| Crystal | Space group | Method | Remark | Formation enthalpy [eV/atom] | lab value |
|---|---|---|---|---|---|
| NiFe₂Co | I4/mmm, #139 | MACE-MPA-0 (machine-learned potential) | - | 0.0 | - |
| Li4TeO5 | P-1 | SevenNet-0 (machine-learned potential) | - | -1.8 | - |
| ordered Hf₀.₅Zr₀.₅TaSi₂ | Pmm2, #25 | MACE-MPA-0 (machine-learned potential) | - | -0.4 | - |
| LiMg₁₄Ga | Amm2, #38 | PBEsol | - | 0.0 | - |
| Cs₂SnBrI₅ | I4mm, #107 | PW91 | doubtful: it includes the strain energy of another functional's geometry | -1.1 | - |
| Zr3GeO8 | Pmm2 | MACE-MPA-0 (machine-learned potential) | - | -3.0 | - |
| zinc-blende tantalum(III) nitride | F4̄3m, #216 | PBEsol | - | -0.8 | TaN (phase not stated): formation enthalpy = -243.3 kJ/mol (298 K) |
| BaLaFe₂O₆ | Fm3̄m, #225 | LDA | - | -2.5 | - |
| PbCd₅Se₆ | P3m1, #156 | PW91 | doubtful: it includes the strain energy of another functional's geometry | -0.6 | - |
| InSb (indium monoantimonide) | Immm, #71 | PBEsol | - | 0.0 | InSb (F-43m): formation enthalpy = -30.5 kJ/mol |
| Hg5S3SeTe | Imm2 | rev-vdW-DF2 | doubtful: it includes the strain energy of another functional's geometry | -0.2 | - |
| Fe₂CoPd₂Ni₃ | Pmm2, #25 | PET-OMat-S (machine-learned potential) | - | 0.0 | - |